Calculated properties

WZr₂HfN₄ (Pmm2, no. 25) by PBEsol (remark: without LO-TO splitting) → top zone-centre optical mode 661 1/cm
RbPBr₆ (C2/m, no. 12), +3% (001) biaxial strain by HSE06 → computed direct band gap 1.764 eV, elastic strain energy 1.009 meV/atom, ⟨σ_∥⟩ (tension positive) 0.120 GPa
CaSrBa₂O₄ (P2/m, no. 10) by PET-MAD-S 1.6+D3(BJ) (machine-learned potential) → volume 18.1 Å3/atom
KRbSeS (P3m1, no. 156) by PET-MAD-S 1.6 (machine-learned potential) → bulk modulus B_0 17 GPa
MnBaSb (P4/nmm, no. 129) by optB88-vdW (remark: not the ground state) → magnetic moment per atom 1.32 Bohr magnetons per atom
Sn3ZnO4 (Pm) by r²SCAN → electron band mass 0.50 m0
gold difluoride (AuF₂) (Cmce, no. 64), under uniaxial strain of -1% in the [001] direction by r2SCAN+D3(BJ) → maximum first-shell F–neighbour separation r_max 2.088 Å, ⟨ε_⊥⟩ 0.395 %
TiHf₂Pb₃O₉ (P3m1, no. 156) by HSE06 → formation energy per atom -2.49 eV per atom
bismuth oxytelluride (Bi₂O₂Te) (I4/mmm, no. 139), +0.8% (001) biaxial strain by r²SCAN (remark: without LO-TO splitting) → top zone-centre optical mode 382 1/cm
ordered MnS₀.₇₅Se₀.₂₅ (Cm, no. 8), in the unit cell of Cd₄S₃Se by r²SCAN → computed energy gap 1.00 eV
Zr7NbPd2 (Amm2) by PET-MAD-S 1.6 (machine-learned potential) → bulk modulus B_0 93 GPa
PbGe₅Si₂ (Pmm2, no. 25) by HSE06 (remark: without LO-TO splitting) → top zone-centre optical mode 402 1/cm
AlFe₂Zr₂ (Immm, no. 71), under uniaxial strain of -1.5% in the [100] direction by HSE06 → min. optical phonon freq. at Γ (imag. as negative) 131.8 1/cm
AuCa₂P (R3m, no. 160) by optB88-vdW → Voigt–Reuss–Hill shear modulus 18.23 GPa, VRH Young's modulus 47.69 GPa, elastic constant C11 70.11 GPa, elastic constant C12 33.56 GPa, elastic constant C13 25.88 GPa
Cs₂H₂SSe (Pm, no. 6) by WC → hole effective mass (harmonic mean over directions) 1.023 m0
delta′-niobium mononitride, +1.6% [0001] uniaxial strain, lateral dimensions fixed by PBEsol → in-plane ρ_0 × λ (⊥ c) 26.23 10⁻¹⁶ Ω m², ρλ figure of merit for c-axis transport 17.99 10⁻¹⁶ Ω m², elastic strain energy 5.323 meV/atom, stress along the uniaxial loading direction (positive for tension) 10.10 GPa
PdLaP (F4̄3m, no. 216) by r²SCAN → electron band mass 0.52 m0
bixbyite gallium(III) oxide, P = 4.5 GPa by PBEsol → volume 9.8 Å3/atom; vs experimental value: Ga2O3 (C2/m) at ambient pressure: volume 10.44 Å³/atom (273 K, diffraction)
MnCu₄Se₄ (I4̄2m, no. 121), P = 8 GPa by PBEsol → magnetic moment per atom 0.33 Bohr magnetons per atom
Cd₂Al₃ZnCa₃ (P6̄2m, no. 189) by r2SCAN+D3(BJ) → density of electronic states g(E) within roughly 0.2 eV on either side of the Fermi level 0.370 states/eV per atom
Sn₂SiGeSe₈ (P1̄, no. 2) by r2SCAN+D3(BJ) → highest Gamma-point phonon wavenumber of the calculated cell 348.0 1/cm, energy relative to the composition-weighted average of SnGeSe₄ and SnSiSe₄ in their C2/m forms -0.072 meV/atom
Ti₂BaSrN₄ (P4mm, no. 99) by PET-OMat-S (machine-learned potential) → elastic constant C44 52.27 GPa, polycrystalline Poisson's ratio ν (Hill average) 0.310, aggregate compressional wave velocity V_P 5.923 km/s, polycrystalline transverse sound velocity 3.108 km/s, elastic-constant Debye temperature T_D 414.2 K
SnCGeSi5 (Pmm2) by r²SCAN → ρ 3.731 g/cc, mean NN distance 2.203 Å, lattice constant a 3.776 Å, lattice constant b 7.606 Å, cell length c 5.326 Å, average distance from Sn to its 4 nearest neighbors 2.515 Å
Ruddlesden-Popper Sr2TiO4 (I4/mmm) by LAK → computed direct band gap 2.748 eV